With revPBE+D3, we obtain for Ba6SbB3S12 in P21/c a lattice parameter a of 12.829 Å, a b of 20.945 Å, a length of lattice vector c of 8.267 Å and a lattice angle β of 101.36 °.
Measurements on Na2Ga2GeS6 (Fdd2) find a = 12.405, b = 22.73, c = 7.274 Å (single crystal, 293 K, single-crystal X-ray diffraction, on the paper's own axes). Calculations on Na2Ga2GeS6 in Fdd2 with revPBE+D3 yield a lattice parameter a of 12.565 Å, a b of 22.222 Å and a length of lattice vector c of 7.127 Å.
In the lab, FeSO4 (Pnma) shows a = 8.704, b = 6.801, c = 4.787 Å (293 K, diffraction, on the paper's own axes). Calculations on β-FeSO4 with PBE+U yield a lattice parameter a of 8.836 Å, a b of 6.939 Å and a length of lattice vector c of 4.901 Å.
Experimentally, CsB3O5 (P212121) has a = 6.213, b = 8.521, c = 9.17 Å (diffraction, on the paper's own axes). With PBE, we obtain for CsB3O5 in P212121 a lattice parameter a of 6.046 Å, a b of 8.533 Å and a length of lattice vector c of 10.098 Å.